We ran MACE-MPA-0 (machine-learned potential) on CoMnP (space group P-62m) and found that its volume per atom is 11.2 Å3/atom. As measured, CoMnP (Pnma) has a volume of 11.68 Å³/atom (diffraction). We ran MACE-MPA-0 (machine-learned potential) on GeSiO4 (space group C2221) (+1% biaxial strain in the (010) plane) and found that its strain-induced change in total energy is 0.413 meV/atom and its mean in-plane normal stress in the tension-positive convention is 0.421 GPa. When Ga6P5As (space group P3m1) (under biaxial strain of -1% in the (0001) plane) is calculated with PET-OMAD-S (machine-learned potential), the strain-induced change in total energy is 2.285 meV/atom and the mean in-plane normal stress in the tension-positive convention is -1.805 GPa. We ran HSE on KInP2S7 (space group C2) and found that its calculated direct band gap is 3.009 eV. When α-GeTe (space group R3m) (-1.2% uniaxial strain along [0001]) is calculated with GGA-PBEsol, the volume per atom is 26.1 Å3/atom. Experiment gives unstrained GeTe (Fm-3m) a volume of 27.16 Å³/atom (diffraction). When Ru6Ir (space group P-3m1) is calculated with SevenNet-0 (machine-learned potential), the ΔHf is 0.02 eV atom⁻¹. When Ga2TeSe (space group R-3m) (under biaxial strain of -2% in the (11-20) plane) is calculated with GGA-PBEsol (remark: doubtful: the k-mesh, or the interpolation on it, may be too coarse), the mean density of states in a window of roughly ±0.2 eV centred on EF is 0.386 states/eV per atom. When Sr2PbHf3O9 (space group P4/mmm) (4 GPa) is calculated with GGA-PBE, the cell parameter a is 4.111 angstrom, the c lattice constant is 12.34 angstrom, the mass per unit volume is 8.460 g/cm³, the avg. NN distance rNN is 2.221 angstrom and the avg. NN distance at the Hf site (6 neighbors) is 2.056 angstrom.